Simulation summary

hexagonal Cd3Sc (space group P63/mmc, no. 194)
functional: r2SCAN meta-GGA
V/N: 21 Å³/atom
expt.: volume 21.05 Å³/atom (diffraction)

Hf3Al (space group P63/mmc)
functional: r2SCAN meta-GGA
V/N: 20 Å³/atom

KVS2 (space group C2/c)
functional: r2SCAN+rVV10
V/N: 25 Å³/atom

Mg3Ag4Ga (space group I4/mmm)
functional: r2SCAN meta-GGA
V/N: 17 Å³/atom

tetragonal Al3PdY4 (space group P4/mmm, no. 123)
functional: r2SCAN meta-GGA
V/N: 23 Å³/atom

triclinic C19H16O2 (space group P-1, no. 2)
functional: r2SCAN+rVV10
V/N: 9 Å³/atom

orthorhombic VYO3 (space group Imma, no. 74)
functional: r2SCAN+U
V/N: 11 Å³/atom
expt.: VYO3 (Pnma): volume 11.14 Å³/atom (diffraction)

tetragonal Mn4Ta5Ti (space group P4/mmm, no. 123)
functional: r2SCAN meta-GGA
V/N: 15 Å³/atom

η-carbide-type Ir2Ti4O
functional: r2SCAN meta-GGA
V/N: 14 Å³/atom

tetragonal Ni12Mn3Ta (space group P4/mmm, no. 123)
functional: r2SCAN meta-GGA
V/N: 11 Å³/atom

orthorhombic RuK2Br2Cl4 (space group Fmmm, no. 69)
functional: r2SCAN+rVV10
V/N: 27 Å³/atom

orthorhombic SbP2O7 (space group Pna21, no. 33)
functional: r2SCAN meta-GGA
V/N: 13 Å³/atom
expt.: SbP2O7 (P21/c): volume 13.17 Å³/atom (diffraction)